First-principles data

The (010) facet of Pb2HgS3 in No. 12 (14.8 Å film) was studied in LDA, where its theoretical minimum vertical band gap equals 0.890 eV. The (100) facet of Al5As3Sb2 in No. 44 (8.3 Å film) was studied in optPBE-vdW, where its theoretical minimum vertical band gap equals 1.109 eV. Within HISS+SOC, CdI2 in P-3m1 is found to have a theoretical minimum vertical band gap of 3.484 eV. As measured, CdI2 (P63mc) has a smallest direct gap of 3.8 eV (at an unstated temperature, by optical reflectivity, on a single crystal). CsRbBr2F2 in No. 107 was studied in MS0, where its theoretical minimum vertical band gap equals 3.250 eV. Within HSE06, the (100) facet of BaAgBi in No. 129 (5.0 Å film) is found to have a theoretical minimum vertical band gap of 0.390 eV. The (010) facet of RbVO3 in No. 57 (22.6 Å film) was studied in BLYP, where its theoretical minimum vertical band gap equals 2.830 eV. In the lab, bulk RbVO3 (Pbcm) shows a band gap of 3.1 eV (powder, 295 K, diffuse reflectance). Within r²SCAN, the (11-20) facet of InSnBr3 in No. 161 (11.9 Å film) (remark: doubtful: the cells may differ in a second way, such as a distortion that only some of them made, so their differences needn't come from the stated change) is found to have a theoretical minimum vertical band gap of 2.576 eV. Within r²SCAN, the (110) facet of Rb2KCoH6 in No. 225 (5.9 Å film) is found to have a theoretical minimum vertical band gap of 1.497 eV. Within HSE06, the (100) surface of ZrTaN3 in Pnma (11.4 Å film) is found to have a theoretical minimum vertical band gap of 1.128 eV. The (001) surface of Fr2HgF2Cl2 in I4/mmm (8.0 Å film) was studied in HISS, where its theoretical minimum vertical band gap equals 5.773 eV. Within HISS, the (001) facet of LiPoO2Br in No. 11 (14.3 Å film) is found to have a theoretical minimum vertical band gap of 3.292 eV. The (100) surface of CdHgS2 in Pna21 (3.6 Å film) was studied in HSE06, where its theoretical minimum vertical band gap equals 2.292 eV.